First-principles data

1. CoNiSi4 [No. 12], -1.2% [100] uniaxial strain: PET-OMat-S (machine-learned potential) V/N 13 Å^3/atom
2. β-nickel monoaluminide: DFT-PBEsol V/N 12 Å^3/atom [lab value: volume 11.96 Å³/atom (diffraction)]